DFT results

r²SCAN gives modified-fluorite ruthenium dioxide a lattice vibrational free energy at 50 K of 79 meV/atom, a lattice vibrational free energy at 100 K of 78 meV/atom, a lattice vibrational free energy at 200 K of 74 meV/atom, a lattice vibrational free energy at 298 K of 63 meV/atom, a lattice vibrational free energy at 600 K of -4 meV/atom and a lattice vibrational free energy at 1000 K of -147 meV/atom. r2SCAN and r2SCAN+rVV10 gives Ag3TaSe4 (space group P-43m) (remark: signs depend on the cell's orientation) an electro-optic coefficient r41 of 0.26 pm/V. r2SCAN and r2SCAN+rVV10 predicts that C6H6CdN4O4 (space group P-1) has a high-frequency dielectric constant of 2.96, a real part of the refractive index of 1.72, a birefringence of 0.345, a reflectivity below the band gap of 0.070, a high-frequency polarizability α∞ of 20.8 Å³ per formula unit and a maximum polar LO phonon wavenumber of 3675 cm-1. r²SCAN gives KNaLaTaO5 (space group P4/nmm) an εs of 13.0. r²SCAN gives La2Mg4RuAg (space group Amm2) a free-carrier plasma frequency of 3.1 eV, a root-mean-square Fermi velocity of 0.35 ×10⁶ m/s, a DOS at EF summed over both spin channels of 0.75 per eV per atom, an electron–phonon mass-enhancement parameter λ of 0.48, an electron–phonon transport coupling constant λtr of 0.49 and a λtr-weighted median phonon energy of 9.7 meV. In experiments on Ta2O5 (Pmmm), the volume is 12.73 Å³/atom (diffraction). r²SCAN predicts that tantalum pentoxide (space group Cm) has a cell volume per atom of 12.8 Å³ per atom. r²SCAN gives KEuSiS4 (space group P21) (temp. 300 K) a percentage ratio of third-order to harmonic forces under classical thermal sampling of 20, a 4ph percentage of the scattering rate of heat-carrying modes of 11 and a Wigner coherence term as a percentage of total κL of 12. HSE06+SOC gives electrons in Sr5Nb4O15 (space group P-3m1) a peak relaxation-time-normalized power factor at 300 K of 18 ×10¹⁰ W/(m K² s), a peak relaxation-time-normalized power factor at 600 K of 39 ×10¹⁰ W/(m K² s) and a peak relaxation-time-normalized power factor at 900 K of 54 ×10¹⁰ W/(m K² s).